{"compound": "KNi₂P₂", "space_group": "Cmcm", "method": "r2SCAN+rVV10", "volume [Å³/atom]": 18.5}
{"compound": "MnO2", "space_group": "I4/m", "method": "r2SCANh", "volume [Å³/atom]": 11.1, "experimental value": "volume = 11.43 Å³/atom (diffraction)"}
{"compound": "NaAuTe", "space_group": "P6₃/mmc", "method": "r2SCAN+rVV10", "volume [Å³/atom]": 25.7, "experimental value": "volume = 25.54 Å³/atom (diffraction)"}
{"compound": "SmAgPb", "space_group": "P6₃mc", "method": "r²SCAN", "volume [Å³/atom]": 25.6}
{"compound": "EuAu₂P₂", "space_group": "I4/mmm", "method": "r²SCAN", "volume [Å³/atom]": 19.4}
{"compound": "KMn₅O₁₀", "space_group": "P1̄", "method": "r2SCAN+U", "volume [Å³/atom]": 14.9}
{"compound": "MgAl₃SiAs₅", "space_group": "C222₁", "method": "r²SCAN", "volume [Å³/atom]": 23.1}
{"compound": "LuThPt₂", "space_group": "Fm3̄m", "method": "r²SCAN", "volume [Å³/atom]": 22.1}